{"compound": "PtGe2", "space_group": "Pnnm", "method": "PBE", "lowest zone-centre optic mode frequency (negative when imaginary) [cm^-1]": 72.40}
{"compound": "Mg2AsI", "space_group": "R3m", "system": "-1.5% biaxial strain in the (0001) plane", "method": "PBE+D3(BJ)", "strain energy per atom [meV atom⁻¹]": 3.881, "avg. in-plane stress (+ = tension) [GPa]": -1.381}
{"compound": "LiYSe2", "space_group": "R-3m", "method": "PBEsol", "computed min. direct gap [eV]": 2.569}
{"compound": "Mg5Se4Te", "space_group": "Imm2", "method": "PET-OMAD-S (machine-learned potential)", "remark": "without LO-TO splitting", "top zone-centre optical mode [cm^-1]": 300}
{"compound": "YSc2AlN4", "space_group": "I4/mmm", "method": "PBEsol", "remark": "doubtful: the gap is so narrow that the bands may be inverted", "reciprocal of the direction-averaged inverse hole effective mass [m_e]": 0.375}
{"compound": "CsLiTa2O6", "space_group": "Fm-3m", "method": "PBE", "density ρ [g/cm^3]": 7.481, "mean NN distance [Å]": 2.192, "unit-cell parameter a [Å]": 8.096, "mean distance between the cesium site and the 12 closest atoms [Å]": 2.863}
{"compound": "Sn5S3Se7", "space_group": "Cm", "system": "+2.4% biaxial strain in the (010) plane, other dimensions held", "method": "PBE+D3(BJ)", "mean NN distance [Å]": 2.678, "shortest Sn–X distance (X in the first shell) [Å]": 2.611, "maximum distance from Sn to its first-shell neighbors [Å]": 2.762}
{"compound": "Ga3AsP2O12", "space_group": "C2", "system": "-0.8% biaxial strain in the (100) plane", "method": "PBEsol", "lowest zone-centre optic mode frequency (negative when imaginary) [cm^-1]": 48.80, "average electronic part of the relative permittivity": 2.899, "orientationally averaged refractive index in the long-wavelength limit": 1.703}
{"compound": "Nb4CN3", "space_group": "Pmmm", "method": "SevenNet-0 (machine-learned potential)", "isotropic shear modulus μ (Hill approximation) [GPa]": 69.13, "polycrystalline Young's modulus (Hill) [GPa]": 192.4}
{"compound": "HgZnSeTe", "space_group": "P2", "method": "MACE-MPA-0 (machine-learned potential)", "formation energy [eV per atom]": -0.27}
{"compound": "HfRu3AlN3", "space_group": "P-6m2", "method": "r2SCAN", "cell volume per atom [A^3/atom]": 11.8}
{"compound": "rock-salt PbTe", "space_group": "Fm-3m", "method": "PET-OMAD-S (machine-learned potential)", "isotropic shear modulus μ (Hill approximation) [GPa]": 19.82, "polycrystalline Young's modulus (Hill) [GPa]": 50.94, "C11 [GPa]": 114.9, "C12 [GPa]": 1.93, "C44 [GPa]": 8.03, "ν_H": 0.285, "measured": "shear modulus 22 GPa (cubic, 293 K, polycrystal average from single-crystal data), Young's modulus 54.1 GPa (rock salt, ultrasonic sound velocity), C11 107.95 GPa (single crystal, 303.2 K), C12 7.7 GPa (altaite, 298 K), C44 13.44 GPa (303.2 K, measured by Houston et al.), Poisson's ratio 0.26"}
{"compound": "TiW4", "space_group": "Fmmm", "method": "PBEsol", "cell volume per atom [A^3/atom]": 15.7}
{"compound": "SrHCl", "space_group": "P6_3/mmc", "method": "PET-OMAD-S (machine-learned potential)", "isotropic shear modulus μ (Hill approximation) [GPa]": 32.28, "polycrystalline Young's modulus (Hill) [GPa]": 76.79, "C11 [GPa]": 98.36, "C12 [GPa]": 41.35, "C13 [GPa]": 3.16, "C33 [GPa]": 87.00}
{"compound": "cubic perovskite CaZrO3", "method": "RPBE", "cell volume per atom [A^3/atom]": 14.5, "measured": "volume 12.99 Å³/atom (diffraction)"}
{"compound": "Cr2PAs", "space_group": "P-6m2", "system": "at 3 GPa", "method": "PBE", "near-Fermi-level density of states (DOS, window half-width ≈ 0.2 eV) [states/eV per atom]": 0.676, "spin polarization P close to the Fermi level [%]": 21.82, "highest spin moment of any atom [μ_B]": 2.129}